Simulation summary

crystal, space group, system, functional, V/N [Å³/atom], lab value
CsCuI3, P63/mmc, -, MACE-MPA-0 (machine-learned potential), 39.8, -
Ge2BiSbS5, "Cm, monoclinic", -1.5% uniaxial strain along [001], PBEsol, 22.9, -
K4Cl3Br, "Pmmm, orthorhombic", +1.2% biaxial strain in the (010) plane, LDA, 25.6, -
LiCH3S3, "Pna21, orthorhombic", -, r2SCAN+D4, 18.4, -
m-hafnium(IV) oxide, -, -, SevenNet-0 (machine-learned potential), 11.6, volume = 11.53 Å³/atom (diffraction)
Mg2ZnO3, "P-3m1, trigonal", -1.6% uniaxial strain along [0001], r²SCAN, 9.3, -
Ga2SeS, "P-6m2, hexagonal", -, vdW-DF-C09, 23.1, -
InGaAlN3, P3m1, -2.25% biaxial strain in the (0001) plane, PBE, 12.3, -
NiAgCu2, "P-3m1, trigonal", -, LDA, 12.1, -
NaLaTi2Se6, "Amm2, orthorhombic", -, MACE-MPA-0 (machine-learned potential), 25.5, -
Mg4SSeTe2, P3m1, -, r²SCAN, 28.8, -
Li4Cl3Br, "C2/m, monoclinic", -, PBEsol, 17.1, -
titanium orthosilicate, "P2, monoclinic", +3.6% biaxial strain in the (001) plane, MACE-MPA-0 (machine-learned potential), 17.1, -
h-boron nitride, -, -1.2% biaxial strain in the (0001) plane, LDA, 8.5, unstrained BN (P63/mmc): volume = 9.04 Å³/atom (diffraction)
GaAlNSb, "Pm, monoclinic", -, PBE, 18.8, -
GaAl4As5, "Imm2, orthorhombic", -, PET-MAD-S 1.6+D3(BJ) (machine-learned potential), 22.6, -
InAlNSb, "Cm, monoclinic", -, PET-MAD-S 1.6 (machine-learned potential), 20.1, -
3C-SiC, F-43m, -, PET-OMAD-S (machine-learned potential), 10.3, volume = 10.35 Å³/atom (diffraction)
BaMgC2O6, "R-3c, rhombohedral", at 16 GPa, PET-OMAD-S (machine-learned potential), 10.3, BaMgC2O6 (R32) at ambient pressure: volume = 12.21 Å³/atom (diffraction)
FeB-type TiSi, Pnma, at 2.5 GPa, PBEsol, 14.3, -
Li2EuNdSi3, "Cmcm, orthorhombic", -, PBE+U, 20.7, -
mercury(II) sulfide, "Cmcm, orthorhombic", -, rev-vdW-DF2, 22.3, HgS (F-43m): volume = 25.05 Å³/atom (diffraction)
CuAsF4, "R-3m, rhombohedral", -, PBE, 12.7, -
zinc monosulfide, "P63mc, hexagonal", -2% biaxial strain in the (0001) plane, PBEsol, 18.7, "unstrained ZnS (16-layer polytype, P63mc): volume = 19.78 Å³/atom (diffraction)"